With SevenNet-l3i5+D3(BJ) (machine-learned potential), we obtain for tetragonal CO₂ in P4₂/mnm, No. 136 (at 2 gigapascals) an average volume per atom of 12.5 Å3/atom. Measurements on CO2 (Pa-3) at ambient pressure find a volume of 14.82 Å³/atom (150 K, diffraction).
Calculations on Pb2BiInS5 in Cmc21 with M08-HX yield a theoretical lowest direct bandgap of 4.596 eV.
With PET-OMat-S (machine-learned potential), we obtain for monoclinic Ni₂Ge₃ in C2/c, No. 15 (remark: without LO-TO splitting) an ω_max(Γ) of 282 cm^-1.
Calculations on cubic YbPt in Pm3̄m, No. 221 with DFT (r2SCAN) (remark: doubtful) yield a lattice parameter a of 3.440 angstrom, a mean nearest-neighbor separation of 2.979 angstrom, a minimum first-shell distance around Pt of 2.979 angstrom and a maximum first-shell Pt–neighbour separation r_max of 2.979 angstrom.
Calculations on monoclinic HfZr₂VN₄ in C2, No. 5 (opposite spins on successive (110) layers) with HISS yield a DOS near EF (about ±0.4 eV) of 0.181 states/eV per atom, a largest local magnetic moment (spin contribution) of 2.288 μB and a total energy referenced to the ferromagnetically initialised calculation of -43.45 meV per V atom.
With hybrid DFT (HSE06), we obtain for monoclinic Mg₂Ta₂O₇ in C2/m, No. 12 a theoretical lowest direct bandgap of 5.595 eV, a hole effective mass (harmonic mean over directions) of 1.496 m₀ and a median photon energy hν for optical transitions of 10.44 eV.
Calculations on tetragonal LaIr₂GeSi in I4mm, No. 107 with DFT (r2SCAN) yield an average volume per atom of 18.2 Å3/atom.
Calculations on trigonal Cu₇Ag₂ in P3̄1m, No. 162 with DFT (PBEsol) yield a lowest zone-centre optic mode frequency (negative when imaginary) of 79.02 cm^-1.
With DFT (r2SCAN), we obtain for monoclinic Ru₂GeSi in P2₁, No. 4 a minimum first-shell distance around Ru of 2.396 angstrom and a maximum first-shell Ru–neighbour separation r_max of 2.964 angstrom.
With DFT (PBEsol), we obtain for Y2WMoGe2C in Cm (+3% uniaxial strain along [001]) a strain-induced change in total energy of 6.771 meV per atom and a σ_uniaxial (tensile > 0) of 4.298 GPa.
Calculations on triclinic Ag₄SiGeS₆ in P1, No. 1 (+2% uniaxial deformation along [100], cell otherwise fixed) with MACE-MPA-0 (machine-learned potential) yield a strain-induced change in total energy of 1.821 meV per atom and a σ_uniaxial (tensile > 0) of 1.286 GPa.
With PET-MAD-S 1.6 (machine-learned potential), we obtain for trigonal BaHg₂P₂ in P3̄m1, No. 164 a bulk modulus B0 of 53 GPa.
With vdW-DF-cx, we obtain for YSc4Ir5 in P4/mmm (remark: doubtful: it includes the strain energy of another functional's geometry) a formation enthalpy of -1.01 eV/atom.
With MACE-MPA-0 (machine-learned potential), we obtain for chalcostibite CuSbS₂ (at 1.5 gigapascals) an average volume per atom of 20.8 Å3/atom. As measured, CuSbS2 (Pnma) at ambient pressure has a volume of 20.70 Å³/atom (diffraction).
With hybrid DFT (HSE06), we obtain for chalcopyrite AgAlTe₂ (at 4.5 gigapascals) a theoretical lowest direct bandgap of 2.417 eV. In experiments on AgAlTe2 (I-42d) at ambient pressure, the band gap is 2.27 eV (300 K, room-temperature measurement quoted from Tell et al.).
With DFT (PBEsol), we obtain for wurtzite GaP in P63mc a hole effective mass (harmonic mean over directions) of 0.259 m₀. When GaP (F-43m) is measured, the hole mass is 0.67 m_e (300 K).
Calculations on 4H-SiC in P6₃mc, No. 186 (under +1.5% shear between [11̄00] and [112̄0]) with EDIP (force field) yield a strain-induced change in total energy of 1.120 meV per atom and a shear stress τ of 2.295 GPa.
Calculations on rhombohedral SrBiFeZrO₆ in R3, No. 146 with hybrid DFT (HSE06) (remark: not the ground state) yield an elastic stiffness coefficient c44 of 62.41 GPa, a largest local magnetic moment (spin contribution) of 4.194 μB, a Poisson's ratio from the Hill-averaged bulk and shear moduli of 0.274, a polycrystalline P-wave velocity of 5.577 km s⁻¹, a shear sound speed (polycrystalline) of 3.110 km s⁻¹ and a Debye temperature from elastic constants of 435.3 K.
Calculations on tetragonal NbNi₂Al₃ in P4/mmm, No. 123 with PET-OMat-S (machine-learned potential) yield an elastic stiffness coefficient c44 of 114.4 GPa, a Poisson's ratio from the Hill-averaged bulk and shear moduli of 0.276, a polycrystalline P-wave velocity of 6.675 km s⁻¹, a shear sound speed (polycrystalline) of 3.710 km s⁻¹ and a Debye temperature from elastic constants of 515.5 K.
With DFT-LDA, we obtain for UAsTe in I4/mmm a formation enthalpy of -0.58 eV/atom.
With DFT (r2SCAN), we obtain for monoclinic MgCdZn₂Se₂S₂ in Cm, No. 8 a bulk modulus B0 of 61 GPa.
Calculations on SrLa2SnO6 in R3 (R3 order with 40% unlike pairs) with AM05 (remark: doubtful: it includes the strain energy of another functional's geometry) yield an energy per atom referenced to the R3-ordered phase with 71% unlike pairs of 10.15 meV per atom.
Calculations on GaAlN2 in Pca21 with PET-MAD-S 1.6 (machine-learned potential) yield an average volume per atom of 10.9 Å3/atom.
With PET-MAD-S 1.6+D3(BJ) (machine-learned potential), we obtain for monoclinic C₄H₃BrN₂ in P2₁/c, No. 14 (at 3 gigapascals) an average volume per atom of 10.3 Å3/atom. In the lab, C4H3BrN2 (P21/c) at ambient pressure shows a volume of 12.61 Å³/atom (193 K, diffraction).
Calculations on monoclinic Ca₂LuSbO₆ in C2/m, No. 12 with DFT (PBEsol) yield a hole effective mass (harmonic mean over directions) of 1.634 m₀ and a median photon energy hν for optical transitions of 8.492 eV.
Calculations on C2H4O2SSe in Pc (at 1.5 GPa) with r²SCAN+D3(BJ) yield a lattice parameter a of 5.391 angstrom, a b of 5.247 angstrom, a c lattice constant of 8.487 angstrom, a mass per unit volume of 2.675 g/cm³, a mean nearest-neighbor separation of 1.282 angstrom and a minimum first-shell distance around O of 1.447 angstrom. In experiments on C2H4O2SSe (Pc), a = 5.62, b = 5.429 Å (single crystal, 173 K, single-crystal X-ray diffraction, on the paper's own axes).
Calculations on monoclinic Sn₃Ge₂Si₇ in Cm, No. 8 (+1.2% axial strain in the [001] direction) with DFT (r2SCAN) yield an average volume per atom of 23.8 Å3/atom.
With DFT (r2SCAN), we obtain for tetragonal NbSn in I4/mmm, No. 139 (+1.6% axial strain in the [001] direction) a theoretical E_gap of 0.00 eV.
With DFT (PBEsol), we obtain for Zr2PbP in P63/mmc (-0.5% biaxial strain in the (10-10) plane) an average volume per atom of 21.2 Å3/atom.
With DFT (r2SCAN), we obtain for triclinic PbBiAsS₅ in P1̄, No. 2 an electron effective mass m* of 1.14 m₀.
Calculations on orthorhombic HfTi₂C in Cmmm, No. 65 with AM05 yield a DOS near EF (about ±0.2 eV) of 0.791 states/eV per atom and a mean magnitude of the group velocity on the Fermi surface of 2.850 10⁵ m/s.
With hybrid DFT (HSE06), we obtain for chalcopyrite CuAlTe₂ (+3% biaxial strain parallel to (001)) an out-of-plane strain ε⊥ for the (001) orientation of -3.310 %.